First-principles data

Q: What does vdW-DF3-opt2 give for rock-salt ThC [Fm-3m]?
A: The V/N is 19 Å^3/atom.

In the lab, HoNiSb (F-43m) shows a volume of 20.46 Å³/atom (diffraction).
Task: estimate the HSE06 result for HoNiSb [F-43m].
Answer: V/N 21 Å^3/atom